First-principles data

BaIn2O4 (P21/c) was studied in LDA, where its lattice parameter a equals 10.285 Å, its length of lattice vector b equals 5.775 Å, its c-axis lattice parameter equals 14.255 Å and its lattice parameter β equals 109.82 °.

FeB-type TiSi (Pnma) was studied in SCAN, where its lattice parameter a equals 6.506 Å, its length of lattice vector b equals 3.614 Å and its c-axis lattice parameter equals 4.993 Å. In experiments on it, a = 6.55, b = 3.64, c = 4.99 Å (published cell of synthetic TiSi, on the paper's own axes).

lacunar spinel GaV4Se8 (F-43m) was studied in r2SCAN, where its lattice parameter a equals 10.207 Å. Measurements on GaV4Se8 (F-43m) find a = 10.135 Å (diffraction).

Within OFR2, lillianite (Pb3Bi2S6) is found to have a lattice parameter a of 4.073 Å, a length of lattice vector b of 13.374 Å and a c-axis lattice parameter of 20.609 Å. Experimentally, it has a = 4.09, b = 13.58, c = 20.51 Å (diffraction, on the paper's own axes).